DFT results

Fe$_4$Co$_3$Ni$_3$ (Pm), neutral Co vacancy defect (Vac$_\text{Co}$) (next to 4 Co, 2 Fe and 6 Ni), 40-atom supercell, referenced to the pure elements
functional: SevenNet-l3i5 (machine-learned potential)
defect formation enthalpy ΔH$_f$: 1.4 eV

Ti3MnPt12 (P4/mmm)
functional: GAM
DOS within ~0.4 eV of E$_F$: 0.504 states/eV per atom
spin polarization ratio near the Fermi energy: 9.24 %
largest atomic spin magnetic moment: 4.068 μ_B

CoCuIn$_2$ (P6/mmm), Mg-on-In substitution (Mg$_\text{In}$) (next to 6 Cu), 1 in every 18 substituted
functional: r2SCAN+rVV10
DOS within ~0.4 eV of E$_F$: 0.348 states/eV per atom
spin polarization ratio near the Fermi energy: -27.06 %
M$_{tot}$ per cell: 13.1 μ_B
largest atomic spin magnetic moment: 1.639 μ_B

infinite-layer CaCuO$_2$, Nb-on-Cu substitution (Nb$_\text{Cu}$), 1 in every 8 substituted
functional: GGA-PBEsol
DOS within ~0.4 eV of E$_F$: 0.195 states/eV per atom

CuAuO$_2$ (I4$_1$22), Sn-on-Au substitution (Sn$_\text{Au}$), 1 in every 8 substituted
functional: LDA
DOS within ~0.4 eV of E$_F$: 0.467 states/eV per atom

Nb$_6$Ni$_7$ μ phase (10$\bar{1}$1) surface, 12.4 Å thick
functional: vdW-DF2
work function: 4.5 eV

PdAu3Cu2In3 (P-62m), (10-10) surface, 13.2 Å film
functional: r²SCAN
remark: doubtful
DOS within ~0.2 eV of E$_F$: 0.303 states/eV per atom

Ti3Nb2Al2 (R-3m), neutral Al-on-Ti antisite (next to 4 Al, 6 Nb and 4 Ti), 28-atom cell, from the pure elements
functional: LDA
remark: doubtful: it includes the strain energy of another functional's geometry
defect formation enthalpy ΔH$_f$: -0.4 eV

wurtz-kesterite Li$_2$ZnSnSe$_4$, Te-on-Se substitution (Te$_\text{Se}$) (site 2 of 4), 1 in every 16 substituted
functional: rSCAN
calculated largest gap near E$_F$: 1.981 eV
calculated highest occupied to lowest unoccupied eigenvalue gap: 1.981 eV
expt.: undoped Li2ZnSnSe4 (Pc): band gap 2.0 eV (powder, diffuse reflectance)

Zr$_2$ZnPd$_8$Ag (I4mm), dopant pair: middle
functional: GGA-PBEsol
DOS within ~0.4 eV of E$_F$: 0.223 states/eV per atom

TiTa$_2$W$_2$Mo$_4$ (100) surface (C2/m), 12.8 Å thick
functional: r2SCAN+SOC
remark: doubtful: it includes the strain energy of another functional's geometry
surface energy γ: 3.3 J m⁻²

Ba$_4$Bi$_2$S (100) surface (C2/m), 12.3 Å thick
functional: HSE
mean nearest-neighbour (NN) spacing: 3.264 Å
film thickness (nucleus to nucleus): 10.81 Å
shortest nearest-neighbor distance: 3.074 Å

Ga6NP2As3 (Pm)
functional: r²SCAN
lattice constant a: 6.628 Å
b lattice parameter: 3.825 Å
unit-cell parameter c: 9.349 Å

Cs$_3$RbCu$_2$P$_2$ (Pm), neutral antisite Cu on the P sublattice (Cu$_\text{P}$) (10-fold site), 32-atom supercell, referenced to the pure elements
functional: mBEEF
remark: doubtful: it includes the strain energy of another functional's geometry
defect formation enthalpy ΔH$_f$: 3.5 eV

Nb$_3$Se$_2$, neutral Se vacancy defect (Vac$_\text{Se}$) in a sheet, periodic cell with 45 atoms
functional: HSE
work function: 4.0 eV

Chevrel-phase LaMo$_6$Se$_8$, P-on-Se substitution (P$_\text{Se}$) (4-fold site), 1 in every 16 substituted
functional: GGA-PBEsol
DOS within ~0.4 eV of E$_F$: 0.386 states/eV per atom

CoIn$_6$ (P4/mmm)
functional: r²SCAN
mass density: 7.701 g/cm³
mean bond length at the Co site for 8-fold coordination: 2.697 Å

SrNb6Sn6 (P6/mmm), neutral Sn vacancy (site 2 of 3), 26-atom cell
functional: r²SCAN
mean outward relaxation of the nearest neighbours around the defect: -0.057 Å
maximum change in position of a host atom: 0.145 Å

In$_2$TeS, P-on-S substitution (P$_\text{S}$) in a sheet, 1 in every 9 substituted
functional: r²SCAN
remark: doubtful
VBM depth below vacuum: 5.9 eV

CaZn (Cmcm), neutral Ca vacancy defect (Vac$_\text{Ca}$), periodic cell with 24 atoms
functional: r²SCAN
DOS within ~0.4 eV of E$_F$: 0.717 states/eV per atom

Li$_2$SrSe$_2$ (11$\bar{2}$0) surface (P$\bar{3}$m1), 6.4 Å thick
functional: r²SCAN
surface energy γ: 0.6 J m⁻²

AgZn2InTe4 (I-42m), Cd substituting for In, 1 in 4
functional: GGA-PBEsol
ΔE$_{sub}$: 0.4 eV

CsF$_2$ (001) surface (I4/mmm), 10.7 Å thick
functional: r²SCAN
surface energy γ: 0.2 J m⁻²

TmPd2Sn (Fm-3m, cubic), (110) face, 4.7 Å film
functional: PBEsol+U
remark: doubtful: it includes the strain energy of another functional's geometry
surface energy γ: 0.0 J m⁻²

In$_2$Ta$_2$CO$_7$ (P1), two widely spaced dopants
functional: r2SCAN+D3(BJ)
remark: doubtful: it includes the strain energy of another functional's geometry
pair association energy (negative favors association): -0.493 eV

Be$_2$HgZn$_3$S$_6$ (C2)
functional: PET-MAD-S 1.6+D3(BJ) (machine-learned potential)
remark: without LO-TO splitting
ω$_{max}$(Γ): 568 1/cm

PtCu$_2$, slab model of the (001) surface, thickness ≈ 11 Å, Ni substituted for the outermost Cu
functional: HSE
DOS within ~0.2 eV of E$_F$: 0.271 states/eV per atom
spin polarization ratio near the Fermi energy: -19.08 %
largest atomic spin magnetic moment: 1.047 μ_B

parahibbingite (H$_3$Fe$_2$O$_3$Cl), Co-on-Fe substitution (Co$_\text{Fe}$) (4-fold site), 1 in every 8 substituted
functional: HSE
remark: doubtful
calculated largest gap near E$_F$: 2.927 eV

Ba3CuIn (C2/m)
functional: GGA-PBEsol
bulk modulus: 15 GPa

half-Heusler TiPtGe (F$\bar{4}$3m), Be-on-Pt substitution (Be$_\text{Pt}$), 1 in every 8 substituted
functional: WC
remark: doubtful
M$_{tot}$ per cell: 0.151 μ_B
largest atomic spin magnetic moment: 0.019 μ_B

Hf$_3$Nb$_3$CoSb$_2$ (P$\bar{6}$2m)
functional: MACE-MPA-0 (machine-learned potential)
average volume per atom: 19 Å³/atom

Hf$_2$TaS$_4$Se$_2$ (P$\bar{3}$m1), Te-on-S substitution (Te$_\text{S}$) (site 1 of 2), with 25% tellurium
functional: rVV10
DOS within ~0.4 eV of E$_F$: 0.370 states/eV per atom